DFT results

HSE06@PBE run on Tl2ClI (Amm2), sheet, 1 layer (remark: doubtful) finished: IP = 5.26 eV
PBE+D3 run on GaInSb2(100) surface (Pmn2_1, #31), 8.9 Å slab finished: IP = 4.70 eV
HSE06@PBE run on LaAgO2 (R-3m), (11-20) surface, 7.7 Å film finished: IP = 5.49 eV
revPBE run on w-BN (P63mc), (11-20) surface, 6.4 Å film finished: IP = 6.34 eV
PBE run on layered hexagonal scandium mononitride(11-20) surface, 5.5 Å slab finished: IP = 3.22 eV
HSE06@PBE run on AgYTe2(100) surface (P-42_1m, #113), 3.5 Å slab finished: IP = 5.47 eV
WC run on 3C-aluminium nitride(110) surface, 6.2 Å slab finished: IP = 5.79 eV [expt.: AlN (P63mc): ionisation energy = 9.5 eV (air-exposed epitaxial film, unchanged after sputter and anneal, synchrotron ARUPS)]
PBE+D3(BJ) run on WS2 (P63/mmc), sheet, 3 layers finished: IP = 5.14 eV [expt.: WS2 (R3m): ionisation energy = 5.74 eV (film, 1 layer)]
HSE06 run on zinc-blende InAs (F-43m), (110) surface, 12.9 Å film finished: IP = 5.24 eV [expt.: ionisation energy = 5.42 eV ((110) face)]
PBE+D3(BJ) run on Bi2Te3 (R-3m), sheet, 2 layers finished: IP = 4.96 eV [expt.: Bi2Te3 (R-3m): ionisation energy = 5.3 eV (photoemission threshold)]
PBE+D3(BJ) run on zinc(II) selenide (ZnSe), (10-10) surface slab, about 10 Å thick, with oxygen in place of the outermost selenium finished: IP = 5.48 eV
r²SCAN+rVV10 run on arsenic (As) (Cmce, #64), nanosheet, 5 layers thick finished: IP = 4.48 eV